Hf1 N2 Ti1 in P-6m2 by PET-MAD-S 1.6 (machine-learned potential) (remark: without LO-TO splitting) → highest zone-center phonon 680 cm-1
gamma TiAl by SevenNet-0 (machine-learned potential) (remark: without LO-TO splitting) → highest zone-center phonon 256 cm-1
OsSi in P213, on the lattice of FeSi by PET-OMat-S (machine-learned potential) (remark: without LO-TO splitting) → highest zone-center phonon 564 cm-1
rock-salt NbC in Fm-3m by PET-MAD-S 1.6 (machine-learned potential) (remark: without LO-TO splitting) → highest zone-center phonon 409 cm-1 [lab value: zone-centre TO phonon = 17 THz (zone-centre optical mode, TO and LO not distinguished)]
Al4 As1 P3 in Amm2 by PET-OMat-S (machine-learned potential) (remark: without LO-TO splitting) → highest zone-center phonon 418 cm-1
β-BiI in C2/m by LDA (remark: without LO-TO splitting) → highest zone-center phonon 134 cm-1 [lab value: highest zone-centre phonon = 115 cm⁻¹ (polarised Raman at room temperature)]
C1 O6 Si2 in C222 by PBEsol (remark: without LO-TO splitting) → highest zone-center phonon 1259 cm-1
CdI2-type MgCl2, +1.5% (0001) biaxial strain by rVV10 (remark: without LO-TO splitting) → highest zone-center phonon 319 cm-1